First-principles data

When GeSiS4 in I-4, #82 is calculated with PBEsol, the lowest optical phonon at the zone centre (negative if imaginary) is 102.8 cm⁻¹, the mean electronic relative permittivity is 5.865, the long-wavelength refractive index (mean over directions) is 2.422 and the birefringence (extraordinary less ordinary index) is 0.051.
When SiO2 in P6222 (-1.5% uniaxial strain along [1-100]) is calculated with Tersoff (force field), the volume is 14 Å³/atom. As measured, unstrained SiO2 (P6222) has a volume of 13.23 Å³/atom (diffraction).
We ran MACE-MPA-0 (machine-learned potential) on Ru2BiLaO6 in R3, #146 and found that its elastic constant C44 is 43.76 GPa, its Poisson's ratio (Hill average) is 0.370, its longitudinal speed of sound in a polycrystal is 4.698 km/s, its transverse speed of sound in a polycrystal is 2.135 km/s and its elastic Debye temperature is 307.0 K.
When Sn2CGe in R3m is calculated with rSCAN, the density of states within about 0.2 eV of the Fermi level is 0.166 states/eV per atom and the mean Fermi velocity is 4.553 10⁵ m/s.
When tetragonal WO3 in P4/nmm, #129 ((001) biaxial strain, ε∥ = +1.5%, ε⊥ = 0) is calculated with HSE06@PBE, the calculated band gap is 2.1 eV. As measured, unstrained WO3 (P21/c) has a band gap of 2.7 eV.
We ran PBE on L11 PdPt and found that its volume is 15 Å³/atom.
When SiGe in Pmma (-1.2% biaxial strain in the (100) plane) is calculated with B3LYP (remark: doubtful: the step to a band edge, which was taken from another method's bands, may not hold here), the calculated band gap is 1.4 eV. Measurements on Si0.5Ge0.5 (alloy, amorphous) find an optical gap of 1.43 eV (film, hydrogenated a-Si,Ge:H, about 50 at.% Ge, magnetron sputtered, Tauc plot).
We ran MACE-MPA-0 (machine-learned potential) on AlIn5As6 in Cm (-3% uniaxial strain along [010], other dimensions held) and found that its energy relative to the unstrained cell is 7.863 meV/atom and its uniaxial stress, positive in tension is -3.015 GPa.
We ran LDA on Sc2GaAlO6 in P-6m2 (-3% biaxial strain in the (0001) plane) (remark: doubtful) and found that its energy relative to the unstrained cell is 23.57 meV/atom.
We ran LDA on In7NP6 in Imm2, #44 ([010], [001] shear strain component = +1.2%) and found that its energy relative to the unstrained cell is 0.490 meV/atom and its shear stress is 0.558 GPa.
We ran GLLB-SC on CdCaSbI in Pmm2, #25 (under 1 GPa pressure) and found that its mean electron effective mass is 0.25 m_e.
We ran AM05 on half-Heusler FeNiSb (remark: not the ground state) and found that its calculated band gap is 0.0 eV.
We ran PBEsol on BiLaO3 in R3c (at 5 GPa) and found that its bulk modulus is 100 GPa.
When Pb3Si in R3m, #160 is calculated with PET-MAD-S 1.6 (machine-learned potential), the bulk modulus is 38 GPa.
When NbP in I4_1md, #109 is calculated with PET-OMAD-S (machine-learned potential), the lowest optical phonon at the zone centre (negative if imaginary) is 169.9 cm⁻¹.
When PtCoRuSi6 in Imm2, #44 is calculated with PBE, the calculated band gap is 0.0 eV.
We ran PBEsol on PbFCl-type SrFCl ((001) biaxial strain, ε∥ = +2.4%, ε⊥ = 0) and found that its mean electron effective mass is 0.45 m_e.
We ran Tersoff (force field) on GeSi3 in R3m, #160 ((0001) plane strained biaxially by -1.5%) and found that its lowest optical phonon at the zone centre (negative if imaginary) is 147.8 cm⁻¹.
When a 2D sheet of PtSnS2Se2 (+2.4% in-plane biaxial strain) is calculated with rSCAN (remark: doubtful), the mean electron effective mass is 0.54 m_e.
We ran PET-OMat-S (machine-learned potential) on Hg3Sb2 in Pn-3m, #224 and found that its formation energy is 0.2 eV/atom.
We ran r2SCAN on Ge3C in P2/m, #10 ((001) plane strained biaxially by -1.2%) and found that its longest distance from C to its first shell of neighbours is 1.512 Å and its strain normal to the (001) plane is 0.826 %.
We ran r2SCAN on Ti2MgP2Cl2 in Cm, #8 and found that its density of states within about 0.2 eV of the Fermi level is 0.694 states/eV per atom.
When fluorite CdF2 in Fm-3m (-1% biaxial strain in the (111) plane) is calculated with GW (G0W0 from PBE), the calculated smallest direct gap is 6.116 eV. Measurements on unstrained CdF2 (Fm-3m) find a smallest direct gap of 8.4 eV.
We ran revPBE on FeCo in Pm-3m, #221 (under 6 GPa pressure) and found that its net magnetic moment is 2.3 μB/atom. When FeCo (Pm-3m) at ambient pressure is measured, the saturation moment per atom is 2.5 μB (0 K).